compound	space group	case	method	remark	result	experiment
Bi$_{5}$HfLa$_{3}$	#193	$\mathrm{Nb_{Hf}}$ center, site fraction 1/4	PBEsol	-	substitution energy 0.96 eV	-
Zr2FePtSb2	I-42d	Mn substituting for Fe, 1 in 4	MACE-MPA-0+D3(BJ) (machine-learned potential)	-	substitution energy 0.73 eV	-
Al$_{3}$GaPSb$_{3}$ (11-20) surface	#160	thickness t = 10.6 Å	r²SCAN+rVV10	-	valence band maximum below the vacuum level 5.15 eV	-
MoNCl3	P-1	neutral Mo vacancy (site 2 of 2), 40-atom cell, from the pure elements	r2SCAN	doubtful: it includes the strain energy of another functional's geometry	E$_{f}$ 7.65 eV	-
B$_{5}$N$_{4}$As	#44	-	HISS	-	electronic DOS in a window of about ±0.4 eV centered on the Fermi energy 0.001 states/eV per atom	-
Sc$_{2}$S$_{3}$	#70	$\mathrm{Ga_{Sc}}$ center (site 2 of 2), site fraction 1/16	B1WC	-	calculated maximum bandgap in the neighbourhood of the Fermi energy 1.801 eV; calculated energy gap between occupied and unoccupied states 1.801 eV	undoped Sc2S3 (Fddd): band gap = 2.8 eV
AuWTa	-	(100) thin film, thickness ~8 Å, Pt replacing the outermost Au atoms	PBEsol	-	work function Φ 4.37 eV	-
CoTa$_{5}$ (010) surface	#65	thickness t = 13.3 Å	HSE12	-	electronic DOS in a window of about ±0.2 eV centered on the Fermi energy 0.620 states/eV per atom	-
Zn$_{3}$Cd$_{2}$Se$_{2}$Te$_{3}$	#8	$\mathrm{Cl_{Se}}$ center (next to 3 Cd and 1 Zn), 16.7% Cl-doped	r2SCAN	-	unit cell dimension a 14.30 Å; unit-cell edge length b 4.350 Å; unit cell dimension c 10.64 Å; avg. dopant–NN distance (4 neighbors) 2.749 Å; ΔV/V (per-atom volumes) 1.290 %	-
CoLiNa$_{2}$H$_{6}$	#164	neutral $\mathrm{Li_{Co}}$ center, calculated in a cell of 60 atoms	r²SCAN+rVV10	-	calculated maximum bandgap in the neighbourhood of the Fermi energy 2.123 eV; calculated energy gap between occupied and unoccupied states 0.262 eV	-
GaZr$_{3}$Se	#63	-	MACE-MPA-0 (machine-learned potential)	doubtful: it relaxed to a cell whose proportions differ from the given one's by over 8%	bulk modulus K 107 GPa	-
Tl$_{2}$PdNaF$_{6}$	#139	neutral $\mathrm{Pd_{i}}$ center, 30-atom supercell, elemental reference states	HSE06	doubtful: it includes the strain energy of another functional's geometry	E$_{f}$ 0.66 eV	-
Hf$_{2}$N$_{2}$Se (100) surface	#71	thickness t = 12.4 Å	PBEsol	-	valence band maximum below the vacuum level 4.07 eV	-
SnZnGe2O6	R3	-	r²SCAN+D3(BJ)-ATM	-	electronic DOS in a window of about ±0.4 eV centered on the Fermi energy 0.115 states/eV per atom	-
MoTa$_{3}$C$_{4}$	#221	-	HSE06	-	calculated electronic band gap 0.00 eV	-
Mn2FeSi	I4/mmm	-	r2SCAN	-	electronic DOS in a window of about ±0.4 eV centered on the Fermi energy 0.753 states/eV per atom; spin polarisation near the Fermi level -11.18 %	-
BiSb3O2S4	Cm	-	r2SCAN	-	strong-absorption onset (α = 10 μm⁻¹) 2.086 eV; reflectivity R(λ = 589 nm) 36.85 %; real refractive index (589 nm) 4.026; Im(ñ) at 589 nm 0.490; real refractive index (193 nm) 1.333; Im(ñ) at 193 nm 2.002	-
Mg15Co	P-6m2	Zn substituting for Mg (site 5 of 5), 1 in 45	r2SCAN	doubtful	electronic DOS in a window of about ±0.4 eV centered on the Fermi energy 0.347 states/eV per atom; total spin moment m$_{s}$ of the cell 5.415 μ_B	-
In$_{3}$Al$_{3}$P$_{2}$As$_{3}$Sb	#25	-	r2SCAN	-	density 4.511 g cm⁻³; average nearest-neighbor distance ⟨d$_{NN}$⟩ 2.492 Å; unit cell dimension a 4.162 Å; unit-cell edge length b 12.53 Å; unit cell dimension c 5.888 Å; average distance between In and its 4 nearest neighbours 2.627 Å	-
OsSr$_{2}$H$_{6}$	#225	-	CAM-B3LYP	-	calculated maximum bandgap in the neighbourhood of the Fermi energy 6.801 eV; calculated energy gap between occupied and unoccupied states 6.801 eV	-
SiO$_{2}$	#19	$\mathrm{Te_{Si}}$ center (site 1 of 2), site fraction 1/8	GW (G0W0@r²SCAN)	-	calculated maximum bandgap in the neighbourhood of the Fermi energy 6.719 eV; calculated energy gap between occupied and unoccupied states 6.719 eV	undoped SiO2 (hexagonal, P3121): band gap = 8.9 eV (direct)
Al$_{4}$Pt$_{2}$Co	#166	-	r2SCAN	-	calculated electronic band gap 0.00 eV	-
zircon-type VYO$_{4}$	-	$\mathrm{Ir_{V}}$ center, 16.7% Ir-doped	HSE06	-	calculated maximum bandgap in the neighbourhood of the Fermi energy 2.127 eV; calculated energy gap between occupied and unoccupied states 2.127 eV	undoped VYO4 (zircon, I41/amd): band gap = 3.8 eV (single crystal, optical absorption and reflectance)
Pt$_{2}$YBaP$_{2}$ (11-20) surface	#164	thickness t = 10.3 Å	HSE06	-	calculated electronic band gap 0.00 eV	-